Formula & Space group & Case & Functional & Remark & Volume [Å³/atom] & experiment \\
\hline
tetragonal AuNi$_2$Pt$_3$ & P4/mmm, tetragonal & under 10 GPa & EAM (force field) & - & 13 & - \\
tetragonal CuAg$_2$AsTe$_4$ & I-4, tetragonal & biaxial ε$_∥$ = +2%, (110) plane & DFT-PBEsol & - & 29 & - \\
tetragonal W$_3$B$_2$ & P4/mbm, tetragonal & - & DFT-PBEsol & - & 11 & - \\
AuAs & I4/mmm & - & optB88-vdW & - & 21 & - \\
rhombohedral ordered AgAl$_{0.5}$In$_{0.5}$ & R3m, rhombohedral & - & DFT-PBEsol & - & 19 & - \\
PdCuIn2 & P4/mmm & - & DFT-PBEsol & - & 17 & - \\
rhombohedral MgSrNBr & R-3m, rhombohedral & - & DFT (LDA) & - & 19 & - \\
orthorhombic VScO$_4$ & Cmcm, orthorhombic & - & PET-MAD-S 1.6+D3(BJ) (machine-learned potential) & - & 13 & VScO4 (I41/amd): volume = 11.79 Å³/atom (296 K, diffraction) \\
K4H2ClBr & P2/m & - & SevenNet-0 (machine-learned potential) & - & 29 & - \\
monoclinic AuBO$_2$ & C2/c, monoclinic & - & r2SCAN+D3(BJ) & - & 13 & - \\
tetragonal B$_3$N$_2$P & I-4m2, tetragonal & under 12 GPa & vdW-DF3-opt1 & - & 7 & - \\
AgSbSe & C2/m & - & DFT-HSE06 & - & 27 & - \\
Cd3Hg2Zn3S8 & P3m1 & -3% biaxial strain in the (0001) plane & PET-MAD-S 1.6+D3(BJ) (machine-learned potential) & - & 22 & - \\
trigonal Cu$_2$Ni & P-3m1, trigonal & - & DFT-HSE06 & - & 11 & - \\
orthorhombic MnTiBaAs$_2$O & Pmmm, orthorhombic & - & HISS & doubtful & 20 & - \\
rhombohedral ScRbTe$_2$ & R-3m, rhombohedral & uniaxial strain ε = -1% along [1-100] & PET-OMat-S (machine-learned potential) & - & 35 & - \\
HfTiN2O & I4mm & - & SCAN+rVV10 & - & 15 & - \\
rhombohedral ordered Zn$_{0.25}$Cd$_{0.75}$Se$_{0.25}$Te$_{0.75}$ & R3m, rhombohedral & - & DFT-r2SCAN & - & 32 & - \\
K3NbO4 & Imm2 & - & MACE-MPA-0 (machine-learned potential) & - & 24 & - \\
monoclinic TlSbF$_4$ & C2, monoclinic & biaxial ε$_∥$ = +2%, (001) plane & DFT-PBEsol & - & 20 & unstrained TlSbF4 (P21/c): volume = 18.04 Å³/atom (diffraction) \\
tetragonal Cd$_2$AuZr & P4/mmm, tetragonal & - & OFR2 & - & 20 & - \\
trigonal ordered Sc$_{0.5}$Al$_{0.5}$N & P3m1, trigonal & biaxial ε$_∥$ = -1%, (11-20) plane & DFT-PBEsol & - & 12 & - \\
tetragonal CoTa$_4$Si & I422, tetragonal & uniaxial strain ε = +1.6% along [110] & DFT-PBEsol & - & 16 & - \\
tetragonal Ca$_6$La$_3$SrBa$_2$ & I4mm, tetragonal & - & optB88-vdW & doubtful: it relaxed to a cell whose proportions differ from the given one's by over 8% & 41 & - \\
triclinic AuPSe$_4$ & P-1, triclinic & - & r2SCAN+rVV10+SOC & - & 29 & - \\
tetragonal ordered NaCaAs$_{0.5}$P$_{0.5}$ & P-4m2, tetragonal & - & PET-OMAD-S (machine-learned potential) & - & 26 & - \\
tetragonal Ru$_5$TiSi$_4$ & P4/mmm, tetragonal & - & DFT-HSE06 & - & 13 & - \\
monoclinic ZrHfN$_2$Se & C2/m, monoclinic & - & DFT-HSE06 & - & 15 & - \\
tetragonal V$_2$BiYO$_8$ & I-4m2, tetragonal & - & PET-OMAD-S (machine-learned potential) & - & 14 & - \\
CaPd2As4 & I4/mmm & - & optB86b-vdW & - & 23 & - \\
LuScZnIn & I4/mmm & +1.5% biaxial strain in the (110) plane & SG4 & - & 21 & - \\
monoclinic HfSi$_2$Ge$_3$N$_8$ & C2/m, monoclinic & - & SevenNet-l3i5 (machine-learned potential) & - & 10 & - \\